DFT results

PBE0 run on Cd1 Se4 Sn1 Tl2 (I4̄2m) finished: a-axis length = 8.192 Å, unit cell dimension c = 6.946 Å [experiment: a = 8.049, c = 6.857 Å (polycrystal, powder X-ray diffraction)]
revPBE run on spinel cobalt(II) chromite (Fd3̄m) finished: a-axis length = 8.420 Å [experiment: a = 8.332 Å (spinel, X-ray diffraction)]
LDA run on KBOC (R3m) finished: a-axis length = 9.938 Å, unit cell dimension c = 8.692 Å [experiment: a = 10.075, c = 8.864 Å (296 K, diffraction)]
r2SCAN run on Ba1 Co1 F4 (Cmc2₁) finished: a-axis length = 4.202 Å, length of lattice vector b = 14.491 Å, unit cell dimension c = 5.845 Å [experiment: a = 4.21 Å (on the paper's own axes)]